Computed values

Formula & Symmetry & Case & Theory & Remark & Result & experimental value \\
\hline
ordered W$_{0.75}$Mo$_{0.25}$S$_2$ & Pm & - & r2SCAN+D3(BJ) & doubtful & electron effective mass 0.62 m₀ & - \\
Nb$_4$GaGe & P4/mcc & - & r²SCAN & - & average volume per atom 17.0 A^3/atom & - \\
ordered Cd$_{0.5}$Zn$_{0.5}$O (010) surface & Pna2$_1$ & 10.3 Å film & LDA & - & ionisation energy 6.11 eV & - \\
Cd2SnSiP4 & I-4 & (100) surface, 14.4 Å film & HSE06 & - & ionisation energy 5.32 eV & - \\
Sc5MoN6 & C2/m & (010) surface, 9.3 Å film & PET-OMat-S (machine-learned potential) & - & E$_{surf}$ 2.12 J m-2 & - \\
PtNiCu$_3$ & C2 & Fe on the Ni site (FeNi), 1 in 7 & PET-OMat-S (machine-learned potential) & - & substitution energy 0.16 eV & - \\
Sr$_2$HfSnO$_6$ & P2$_1$/c & neutral O-site vacancy (VO) (site 2 of 3), 40-atom cell, from the pure elements & MACE-MPA-0 (machine-learned potential) & - & defect formation enthalpy ΔH$_f$ 5.07 eV & - \\
Bi$_2$O$_3$ & Pbcn & Ge on the Bi site (GeBi), 6.25% Ge & r²SCAN & - & length of lattice vector a 11.68 angstrom; b-axis length 5.457 angstrom; cell length c 5.523 angstrom; average distance from the impurity site to the 5 nearest atoms 1.870 angstrom; atomic volume change ΔΩ/Ω$_0$ -0.263 % & - \\
Ca$_2$Pd$_2$Ge (100) surface & C2/c & 9.4 Å film & PBEsol & - & E$_{surf}$ 0.98 J m-2 & - \\
PtNi$_2$Cu$_3$Al$_6$ & I4mm & In on the Al site (InAl) (next to 6 Al, 2 Cu, 4 Ni and 2 Pt), 16.7% In & LDA & - & electronic DOS in a window of about ±0.4 eV centered on the Fermi energy 0.279 states/eV per atom & - \\
ScAgSn & P6$_3$mc & Sb on the Sn site (SbSn), 1 in 12 & r²SCAN & - & length of lattice vector a 4.597 angstrom; cell length c 7.047 angstrom; average distance from the impurity site to the 10 nearest atoms 3.042 angstrom; atomic volume change ΔΩ/Ω$_0$ -0.034 % & - \\
Se (100) surface & Cmcm & 12.4 Å film & PBEsol+D3(BJ) & - & calculated bandgap 0.00 eV & bulk Se (hexagonal selenium, P3121): band gap = 1.8 eV (quoted experimental value) \\